Calculations on Cl2MnO2Sr2 [I4/mmm] (-0.8% uniaxial strain along [001]) with LDA yield a DOS within ~0.2 eV of EF of 0.338 states/eV per atom, a spin polarisation of the electronic states near the Fermi level of -73.61 % and a max. atomic spin moment ms of 3.846 μ_B. Calculations on AuMo7 [P4/mmm] with LDA yield a DOS within ~0.2 eV of EF of 0.873 states/eV per atom. With LDA, we obtain for Cu5SSc [P4/mmm] a DOS within ~0.2 eV of EF of 0.520 states/eV per atom. With r2SCAN, we obtain for Al5Cu3 [Cmm2] (remark: doubtful) a DOS within ~0.2 eV of EF of 0.301 states/eV per atom. With r2SCAN, we obtain for AgMg3Si2Y3 [P-62m] a DOS within ~0.2 eV of EF of 0.302 states/eV per atom. Calculations on BNb2Sb [P6_3/mmc] (on the lattice of Nb2BAs) with MS-PBEl yield a DOS within ~0.2 eV of EF of 0.299 states/eV per atom. With r2SCAN, we obtain for N5Ta4V [P-6m2] a DOS within ~0.2 eV of EF of 0.045 states/eV per atom. With optPBE-vdW, we obtain for Ir2NiTi3Zn3 [P-62m] (on the lattice of Ti3Ir2NiAl3) (remark: doubtful: the average over energy may be far from the value at the Fermi level itself, and can even change the other way) a DOS within ~0.2 eV of EF of 0.771 states/eV per atom. Measurements on unstrained FeB (Pnma) find an ordered moment of 1.1 μB (for Fe, 4 K, magnetisation). With HSE06, we obtain for FeB [Cmcm] (+4.5% shear strain between [100] and [001]) (remark: doubtful: the cells may be in different spin or electronic states, so their differences needn't come from the stated change) a DOS within ~0.2 eV of EF of 0.255 states/eV per atom, a spin polarisation of the electronic states near the Fermi level of -22.82 %, a max. atomic spin moment ms of 2.950 μ_B, a strain energy per atom of 6.562 meV atom⁻¹ and a σ_shear of 7.240 GPa. With vdW-DF3-opt1, we obtain for Ca2IO5 [C2] a DOS within ~0.2 eV of EF of 0.305 states/eV per atom. Calculations on Ag2ScSr [P4/mmm] with r2SCAN (remark: doubtful: the average over energy may be far from the value at the Fermi level itself, and can even change the other way) yield a DOS within ~0.2 eV of EF of 0.798 states/eV per atom. Calculations on PdNi2Al [P4/mmm] (-0.5% uniaxial strain along [001]) with PBEsol yield a DOS within ~0.2 eV of EF of 0.885 states/eV per atom, a Fermi velocity averaged over the Fermi surface of 2.617 10⁵ m/s, a spin polarisation of the electronic states near the Fermi level of -38.25 %, a max. atomic spin moment ms of 0.304 μ_B, a strain energy per atom of 0.154 meV atom⁻¹ and a uniaxial stress (tension positive) of -0.716 GPa.